[MACE-MPA-0 (machine-learned potential)] α-Ga2O3 (space group R-3c): volume = 10.0 Å^3/atom; vs lab value: Ga2O3 (C2/m): volume 10.44 Å³/atom (273 K, diffraction)
[PET-OMat-S (machine-learned potential)] Cu1 Fe1 O6 Sr2 (space group Fm-3m): bulk modulus K = 120 GPa
[BLYP] Mo1 N2 W1 (space group P-6m2), +1% (0001) biaxial strain: volume = 10.9 Å^3/atom
[PET-OMAD-S (machine-learned potential)] TiS (space group P63/mmc): enthalpy of formation = -1.60 eV/atom; vs lab value: formation enthalpy -271.96 kJ/mol (NiAs type, 298 K)
[SevenNet-0 (machine-learned potential)] InLi7O4 (space group C2/m) (remark: without LO-TO splitting): ω_max(Γ) = 787 cm⁻¹
[GFN1-xTB (tight binding)] Mo1 S5 Zr1 (space group Pm), at 2 gigapascals (remark: doubtful: so small a gap may close between the k-points): calculated energy band gap = 0.09 eV
[LAK] Bi1 Fe2 La1 O6 (space group R32), collinear AFM, moments changing sign from one (0001) plane to the next: maximum site-projected spin moment = 4.022 Bohr magnetons
[GGA-PBEsol] orthorhombic lanthanum lutetium oxide, uniaxially strained by +3% along [001]: maximum first-shell bond length around lutetium = 2.218 Å
[PET-OMat-S (machine-learned potential)] Ge2 Si1 Sn1 (space group P31m): enthalpy of formation = 0.09 eV/atom
[GGA-PBE] Bi2 O8 W1 Zr1 (space group C2), +1.2% (010) biaxial strain: reciprocal of the direction-averaged inverse hole effective mass = 0.748 m_0
[r²SCAN] As1 P1 Rb4 Zn1 (space group R3m): reciprocal of the direction-averaged inverse hole effective mass = 2.016 m_0
[GGA-PBE] WMoO6 (space group P4mm) (remark: doubtful: the gap is so narrow that the bands may be inverted): me* = 0.23 m_0
[HSE03] manganese thiophosphate (space group C2/m), uniaxially strained by -4.5% along [100]: calculated direct band gap = 2.501 eV, maximum site-projected spin moment = 4.430 Bohr magnetons; vs lab value: unstrained MnPS3 (C2/m): band gap 3.0 eV, ordered moment 4.43 μB (for Mn, by neutron diffraction)
[optB88-vdW] Ba1 Cr1 Sb2 (space group I4/mmm), at 2 gigapascals: electronic DOS in a window of about ±0.2 eV centered on the Fermi energy = 0.729 states/eV per atom, maximum site-projected spin moment = 3.201 Bohr magnetons
[MACE-MPA-0 (machine-learned potential)] Au1 Ni3 Sn2 (space group P-3m1): Hill shear modulus = 31.38 GPa, aggregate Young's modulus Y (VRH) = 87.45 GPa, C11 = 202.6 GPa, C12 = 129.8 GPa, C13 = 93.06 GPa, C33 = 198.1 GPa
[HSE06@PBE] rhombohedral double perovskite Ba₂BiTaO₆, -3% biaxial strain in (0001), no Poisson relaxation: calculated direct band gap = 3.681 eV; vs lab value: Ba2BiTaO6 (R-3): band gap 3.2 eV (film, 40 nm, optical absorption)
[rVV10] manganous chloride (space group C2/m), -3.6% biaxial strain in (001), no Poisson relaxation: maximum site-projected spin moment = 4.291 Bohr magnetons, strain energy per atom = 16.73 meV/atom, avg. in-plane stress (+ = tension) = -3.540 GPa
[PET-OMAD-S (machine-learned potential)] Cd1 S3 Te1 Zn3 (space group P3m1): volume = 22.7 Å^3/atom
[GGA-PBE] cubic double perovskite Ba₂CaMoO₆: volume = 15.1 Å^3/atom; vs lab value: volume 14.71 Å³/atom (diffraction)
[SCAN] Al2 Mg1 O6 Zr1 (space group P4/mmm): C33 = 396.9 GPa, C44 = 94.00 GPa, polycrystalline Poisson's ratio ν (Hill average) = 0.264, longitudinal sound velocity vl (polycrystalline) = 9.098 km/s, speed of sound (shear waves, polycrystal) = 5.151 km/s, θD from the mean sound velocity = 806.9 K
[GGA-PBEsol] Mo2 Ta2 W1 (space group I4mm), +1.5% biaxial strain in (001), no Poisson relaxation: electronic DOS in a window of about ±0.2 eV centered on the Fermi energy = 0.522 states/eV per atom, strain energy per atom = 12.31 meV/atom, avg. in-plane stress (+ = tension) = 8.607 GPa
[HSE06@PBE] rock-salt CaO (space group Fm-3m), at 8 GPa: calculated energy band gap = 5.61 eV; vs lab value: CaO (Fm-3m) at ambient pressure: band gap 6.9 eV (direct, from optical data)
[r²SCAN+D4] Al2 As5 Ga3 (space group R3m): volume = 22.6 Å^3/atom
[GGA-PBEsol] TiMoCo4 (space group F-43m), +1% uniaxial strain along [111]: volume = 11.8 Å^3/atom